crystal & space group & case & functional & ionization energy [eV] & experiment \\
\hline
vacancy-ordered double perovskite Cs2PbCl6 & Fm-3m & (110) surface, 15.3 Å film & DFT (PBE) & 7.28 & - \\
LiBC₅ & Amm2, #38 & (010) surface plane, 7.6 Å film & DFT (PBE) & 5.27 & - \\
titanium dioxide (TiO₂) & Pnma, #62 & (001) surface plane, 4.5 Å film & DFT (PBEsol) & 6.42 & TiO2 (P42/mnm): ionisation energy = 7.57 eV (single crystal, (001) face, UPS work function plus XPS valence-band edge) \\
titanium monosulfide (TiS) & P6̄m2, #187 & (112̄0) surface plane, 6.5 Å film & DFT (PBE) & 3.82 & - \\
platinum disulfide (PtS₂) & - & neutral sulfur antisite on the platinum site in a sheet, under +2% of biaxial strain in its plane, 36-atom cell & HSE06 hybrid DFT & 6.12 & - \\
CdSb-type zinc monoantimonide & - & (010) surface plane, 7.8 Å film & DFT-LDA & 4.83 & - \\
hexagonal Na3Sb & P63/mmc & (0001) surface, 4.8 Å film & DFT (PBEsol) & 2.79 & Na3Sb (P63/mmc): ionisation energy = 3.1 eV (film, photoelectric threshold energy, photoemission threshold) \\
ordered Si₀.₅Ge₀.₂₅Sn₀.₂₅ & R3m, #160 & (112̄0) surface plane, 10.2 Å film, hydrogen-capped & DFT (PBEsol) & 4.46 & - \\